compound & symmetry & case & theory & remark & result & expt. \\
\hline
InGa2Ge & #47 & - & SevenNet-l3i5 (machine-learned potential) & - & frequency of the lowest Γ-point optical mode (negative values denote imaginary frequencies) -25.74 cm^-1 & - \\
CuAl3P2Se2 & #115 & - & LDA & - & frequency of the lowest Γ-point optical mode (negative values denote imaginary frequencies) 62.00 cm^-1 & - \\
Hg2Zn3S3Te2 & #160 & on the lattice of Cd2Zn3S3Te2 & r²SCAN & - & nearest-neighbor distance averaged over all atoms 2.447 Å; average of the 4 shortest interatomic distances from the Hg site 2.660 Å & - \\
LaTa2Ru3 & #123 & - & BEEF-vdW & - & atomic volume 18.3 Å³ per atom & - \\
Ca2Au2PBi & #156 & at 4 GPa & GGA-PBEsol & - & frequency of the lowest Γ-point optical mode (negative values denote imaginary frequencies) 61.48 cm^-1 & - \\
Au4Cu3 & #139 & - & EAM (force field) & doubtful: it relaxed to a cell whose proportions differ from the given one's by over 8%; without LO-TO splitting & highest phonon wavenumber at q = 0 (without LO–TO splitting) 206 cm^-1 & - \\
NaLi2MoF6 & #148 & +3% uniaxial strain along [0001], other dimensions held & TASK & - & calculated band gap 3.67 eV & - \\
B20 cobalt monosilicide & - & +1.5% uniaxial strain along [111] & WC & - & total energy per atom referenced to zero strain 2.251 meV atom⁻¹; applied uniaxial stress (σ > 0 for tension) 4.617 GPa & - \\
LaRuP & P4/nmm & - & HSE06 & doubtful: it includes the strain energy of another functional's geometry & E_f -1.23 eV per atom & - \\
Sr2YAgSe4 & #10 & at 2 GPa & TASK & - & calculated band gap 1.66 eV & - \\
In2AlGaTe4 & P1 & - & HSE06 & - & calculated direct band gap 0.598 eV & - \\
Co3Al2Si & P4/mmm & - & r²SCAN & - & frequency of the lowest Γ-point optical mode (negative values denote imaginary frequencies) 158.6 cm^-1 & - \\
NaAgGa2S4 & #121 & - & r²SCAN & - & atomic volume 22.1 Å³ per atom & - \\
CsSnH & #40 & +1.5% shear strain between [010] and [100] & HSE06 & - & calculated direct band gap 1.129 eV; total energy per atom referenced to zero strain 0.063 meV atom⁻¹; shear stress 0.040 GPa & - \\
Sc2Ga3AlN6 & #65 & - & PET-OMAD-S (machine-learned potential) & - & atomic volume 10.0 Å³ per atom & - \\
CaHgZnS3 & #156 & - & GGA-PBEsol & without LO-TO splitting & highest phonon wavenumber at q = 0 (without LO–TO splitting) 335 cm^-1 & - \\
NbW2Mo9 & #71 & - & PET-OMAD-S (machine-learned potential) & - & E_f -0.03 eV per atom & - \\
SrAg2Se2 & P-3m1 & - & r²SCAN & - & electron band mass 0.14 m_e & - \\
Zn4TaPN6 & #8 & - & MACE-MPA-0 (machine-learned potential) & - & Hill-averaged shear modulus G_H 69.19 GPa; Young's modulus E in the Hill approximation 178.9 GPa; polycrystalline Poisson's ratio ν (Hill average) 0.292; polycrystalline longitudinal elastic wave velocity v_l 6.039 km/s; speed of sound (shear waves, polycrystal) 3.271 km/s; elastic-constant Debye temperature T_D 475.6 K & - \\
CdI2-type germanium diiodide & #164 & - & r2SCAN+rVV10 & without LO-TO splitting & highest phonon wavenumber at q = 0 (without LO–TO splitting) 175 cm^-1 & - \\
Ga2Si4O11 & #2 & - & G0W0+BSE & - & binding energy E_b of the lowest-energy direct exciton 1.406 eV; lowest optically allowed excitonic transition energy 5.311 eV; index of refraction at 589 nm (excitons included) 1.583 & - \\
LiAlC & #216 & - & r²SCAN & - & hole effective mass (harmonic mean over directions) 0.429 m_e & - \\
Sr2BiI & #166 & - & BLYP & - & atomic volume 45.0 Å³ per atom & - \\
MgYScAl & F-43m & - & HISS & - & compression modulus 64 GPa & - \\
AgAuCdGeTe4 & #82 & - & SevenNet-l3i5 (machine-learned potential) & - & Hill-averaged shear modulus G_H 10.36 GPa; Young's modulus E in the Hill approximation 28.49 GPa; elastic stiffness coefficient c11 47.05 GPa; elastic stiffness coefficient c12 33.44 GPa; elastic stiffness coefficient c13 33.64 GPa; elastic stiffness coefficient c33 45.09 GPa & - \\
ScHf2N2 & Immm & - & MACE-MPA-0 (machine-learned potential) & - & compression modulus 169 GPa & - \\
CaAg2Se2 & P-3m1 & - & PBEsol+D3(BJ) & - & electron band mass 0.11 m_e & - \\
FeNi4 & #71 & - & PET-OMat-S (machine-learned potential) & - & atomic volume 10.9 Å³ per atom & - \\
Li2ZnSiS2Te2 & #5 & - & GGA-PBEsol & - & speed of sound (shear waves, polycrystal) 2.077 km/s; elastic-constant Debye temperature T_D 244.1 K & - \\
CsBeCl3 & #12 & - & GGA-PBEsol & - & ε_∞ (isotropic average) 2.669; long-wavelength index of refraction (isotropic average) 1.634 & - \\
RhZr & Pm-3m & - & SOGGA11 & - & atomic volume 17.9 Å³ per atom & volume 17.24 Å³/atom (diffraction) \\
TiCu4Al & #65 & - & GGA-PBEsol & - & elastic-constant Debye temperature T_D 411.9 K & - \\